First-principles data

Formula & Symmetry & System & Functional & Remark & Result & measured \\
\hline
ordered Rb0.5K0.5LaMg2O4 & I4/mmm, no. 139 & - & DFT-PBEsol & - & mean electron mass 0.33 electron masses & - \\
ordered PtGe0.5Si0.5(010) & Pmc21, no. 26 & 12.2 Å film & DFT-PBE & - & surface energy 1.60 J/m² & - \\
Ge1 Lu1 O7 Sc1 Si1 & P1, no. 1 & - & MACE-MPA-0 (machine-learned potential) & - & volume 12.7 Å³ per atom & - \\
lanthanum titanium germanide LaTiGe2 & Cmcm, no. 63 & (001) slab, 6.2 Å film & DFT (LDA) & doubtful: it includes the strain energy of another functional's geometry & surface energy 1.54 J/m² & - \\
MnIn2TiO6 & P-6m2 & - & DFT (LDA) & doubtful & density of states within about 0.4 eV of the Fermi level 0.334 states/eV per atom; spin polarisation near the Fermi level -15.81 % & - \\
tantalum niobium nitride TaNbN & P3m1, no. 156 & neutral niobium antisite on the tantalum site (NbTa), 27-atom cell & DFT-PBEsol & - & density of states within about 0.4 eV of the Fermi level 0.415 states/eV per atom & - \\
Co2Si-type dinickel germanide & - & - & SevenNet-l3i5 (machine-learned potential) & - & volume 11.8 Å³ per atom & - \\
Ta3CN2 & Amm2 & (010) surface, 13.5 Å film & DFT-PBEsol & - & density of states within about 0.2 eV of the Fermi level 0.363 states/eV per atom & - \\
SnGe4SeTe4 & R3m & (11-20) surface, 4.2 Å film & DFT-PBEsol & - & theoretical band gap 0.53 eV & - \\
lithium silver fluoride Li2AgF6 & P42/mnm, no. 136 & - & DFT-PBE & - & theoretical band gap 0.00 eV & - \\
La9Pd5Pt & P1 & - & SevenNet-l3i5 (machine-learned potential) & - & volume 28.3 Å³ per atom & - \\
tetragonal BaNi2As2 & I4/mmm & (101) surface, 11.6 Å film & DFT-r2SCAN & - & theoretical band gap 0.00 eV & bulk BaNi2As2 (I4/mmm): band gap = 0 eV (metallic, no gap) \\